First-principles data

| compound | symmetry | system | method | remark | result | observed |
|---|---|---|---|---|---|---|
| CaSn3 | Pm-3m | - | DFT (r2SCAN) | - | formation energy from the elements -0.4 eV atom⁻¹ | formation enthalpy = -43 kcal/mol (298 K) |
| YF$_{3}$ (yttrium fluoride) | P$\bar{3}$c1, No. 165 | - | DFT (r2SCAN) | - | electronic dielectric permittivity ε$_{el}$ (r2SCAN meta-GGA) 2.65 | YF3 (Pnma): electronic permittivity = 2.397 (along b, 295 K, polarized infrared reflectance) |
| CdZn$_{2}$P$_{2}$ | P$\bar{3}$m1, No. 164 | - | DFT (r2SCAN) | - | bulk elastic modulus 80 GPa | - |
| TmZnGa | P6$_{3}$mc, No. 186 | - | DFT (r2SCAN) | 4f moments left out | total magnetic moment per atom 0.0 Bohr magnetons per atom | - |
| PbDyBi$_{3}$Si$_{3}$O$_{13}$ | P3, No. 143 | temperature: 300 | DFT (r2SCAN) | - | highest principal lattice thermal conductivity (LTC) at 300 K from an r2SCAN phonon BTE calculation 0.85 W m-1 K-1; r2SCAN-BTE orientationally averaged lattice thermal conductivity at 300 K in the isotopically pure limit 0.81 W m-1 K-1; Γ$_{4ph}$/Γ$_{total}$ of heat-carrying phonons at 300 K (r2SCAN, BTE) 24.4 %; phonon mean-free-path at a normalised accumulated thermal conductivity of 0.5 at 300 K (Peierls–Boltzmann equation, r²SCAN) 4.4 nm; lattice thermal conductivity κ$_{a}$ at 300 K from r2SCAN BTE calculations 0.85 W m-1 K-1; r2SCAN lattice thermal conductivity κ$_{L}$ in the b direction at 300 K from the phonon Boltzmann equation 0.85 W m-1 K-1 | - |
| NaBiS2 | R-3m | (10-14) surface | DFT (r2SCAN) | - | surface energy γ 0.3 J/m2 | - |
| OF (oxygen monofluoride) | C2, No. 5 | - | rev-vdW-DF2 | - | ρ 1.87 g/cm^3; formation energy with respect to competing phases -68 meV/atom | OF (solid): density = 1.912 g/cm³ (108 K) |
| YFeO3 | R3c | - | r2SCANh | - | highest magnetic moment on any atom 3.90 Bohr magnetons; J$_{s}$ 0.00 T; magnetic energy difference ΔE = E$_{other}$ − E$_{FM}$ (lowest-energy other order) -216 meV per magnetic atom | YFeO3 (Pnma): saturation magnetisation = 0.0105 T (orthoferrite, weak net moment) |
| LiCaAsO4 | P31c | (10-11) surface, another cut | DFT (r2SCAN) | may be polar | surface energy γ 0.9 J/m2 | - |
| Sc$_{2}$Si$_{4}$O$_{11}$ | P$\bar{1}$, No. 2 | - | r2SCAN, of the electrons alone, at long wavelengths | - | refractive index anisotropy (Δn) 0.066; refraction index 1.748 | - |
| Cs2TlCdGaSe4 | P212121 | - | hybrid DFT (HSE06) | - | mean atomic volume 36 Å³ per atom | - |
| Ni$_{2}$TaAl | Fm$\bar{3}$m, No. 225 | - | DFT (r2SCAN) | - | phonon-limited resistivity at 300 K along the most conductive direction (r2SCAN) 62.29 μΩ-cm; resistivity anisotropy ρ$_{max}$/ρ$_{min}$ (r2SCAN) 1.00; ρ$_{ph}$(77 K) from Ziman's formula with r2SCAN 13.26 μΩ-cm; r2SCAN phonon-limited TCR at 300 K 0.344 % per K; Drude relaxation time at 300 K (r2SCAN) 4.5 fs; intraband plasma energy at the r2SCAN level 4.19 eV | - |